DFT results

HSE06@PBE predicts that the (11-20) facet of α-germanium telluride (16.9 Å thin film) has an E_vac − E_CBM of 4.0 eV. Measurements on GeTe (R3m) find an electron affinity of 4.2 eV (2e+20 carriers per cm³, from Al-Al2O3-GeTe junction, tunnelling).
r2SCAN gives the (11-20) facet of K4ZnP2 in R-3m (8.4 Å thin film) an E_vac − E_CBM of 2.2 eV.
LDA gives the (11-20) facet of Hg3SeTe2 in P3m1 (9.0 Å thin film) an E_vac − E_CBM of 4.3 eV.
PBE+U predicts that the (100) surface of ZrTiO4 in Pmn21 (7.8 Å film) has an E_vac − E_CBM of 3.0 eV.
PBEsol gives the (110) surface of rock-salt LiCl in Fm-3m (9.0 Å film) an E_vac − E_CBM of 1.5 eV.
PBE predicts that the (110) surface of MgPb4SnS6 in P2/m (10.8 Å film) has an E_vac − E_CBM of 4.0 eV.
PBEsol predicts that the (0001) facet of SnO2 (tin dioxide) in P3_121 (10.4 Å thin film) has an E_vac − E_CBM of 5.6 eV. When SnO2 (P42/mnm) is measured, the electron affinity is 4.8 eV.
PBE predicts that a 2D sheet of In2GaS3 (remark: doubtful) has an E_vac − E_CBM of 4.5 eV.
TPSS gives a 2D sheet of WMoS3O (remark: doubtful) an E_vac − E_CBM of 4.3 eV.
r2SCAN predicts that a 2D sheet of alpha-germanium monosulfide (2-layer-thick film) has an E_vac − E_CBM of 3.4 eV. In the lab, GeS (Pnma) shows an electron affinity of 4.11 eV (photoemission ionisation energy minus band gap).
HSE06@PBE predicts that a sheet of YBiTe3 in R3m (1 layer) (remark: doubtful) has an E_vac − E_CBM of 4.5 eV.
rSCAN predicts that the (010) surface of Al4P3As in Cm (5.9 Å film) has an E_vac − E_CBM of 5.2 eV.